* SnHfS3Te (P3m1): HSE06 (remark: doubtful: it includes the strain energy of another functional's geometry) formation energy -0.92 eV/atom
* CdSbP (C2): BEEF-vdW formation energy -0.01 eV/atom
* Ni8Li (No. 139): HSE06 formation energy -0.04 eV/atom
* Zr3Ta3In2 (I4mm): r2SCAN+SOC formation energy -0.14 eV/atom
* NbMo8 (No. 139): PET-OMat-S (machine-learned potential) formation energy -0.04 eV/atom
* Hf4Co2NiPt (Pmm2): PBEsol formation energy -0.62 eV/atom
* Pd2In (No. 12): PBEsol formation energy -0.53 eV/atom [expt.: Pd2In (Pnma): formation enthalpy = -181.2 kJ/mol, or -0.6261 eV/atom (powder, 320 K, liquid-tin solution calorimetry)]
* AgCu2PbSe4 (I-42m): LDA (remark: doubtful: it includes the strain energy of another functional's geometry) formation energy -0.01 eV/atom
* Hf2SSe3, sheet: r²SCAN formation energy -1.61 eV/atom
* Pb2As2S3Po2 (No. 164): MS0 (remark: doubtful: it includes the strain energy of another functional's geometry) formation energy -0.15 eV/atom
* Zr4CrAlN2 (No. 187): AM05 (remark: doubtful: it includes the strain energy of another functional's geometry) formation energy -0.84 eV/atom
* NbMo2SiN2 (No. 99): TM formation energy -0.28 eV/atom
* UAsSe (No. 129): mBEEF formation energy -0.86 eV/atom
* SrSbAsO6 (No. 162): SevenNet-l3i5 (machine-learned potential) formation energy -1.81 eV/atom
* SnHgZn2S4 (No. 121): MACE-MPA-0 (machine-learned potential) formation energy -0.42 eV/atom
* Ti2PdAg (No. 225): PET-OMat-S (machine-learned potential) formation energy -0.15 eV/atom
* Pt5Li (P4/mmm): HSE06 formation energy -0.17 eV/atom
* SbAlPAs (No. 109): PBEsol formation energy -0.07 eV/atom
* NbO2 (P-6m2): MACE-MPA-0 (machine-learned potential) (remark: doubtful: it includes the strain energy of another functional's geometry) formation energy -2.28 eV/atom [expt.: NbO2 (I): formation enthalpy = -794.96 kJ/mol, or -2.7464 eV/atom (single crystal, 298.15 K, oxygen bomb calorimetry)]
* Sc4SiTe3 (Pm-3m): HSE06 (remark: doubtful: it includes the strain energy of another functional's geometry) formation energy -1.13 eV/atom
* Mg2NiO4 (Cmmm): PBEsol formation energy -2.01 eV/atom
* V2Fe3Pt3 (No. 47): MACE-MPA-0 (machine-learned potential) formation energy -0.36 eV/atom
* Ga3AlPAs3 (No. 25): r2SCAN+SOC formation energy -0.52 eV/atom
* C14H18Ag2Cl4N2 (No. 12): r2SCAN+D3(BJ) formation energy -0.19 eV/atom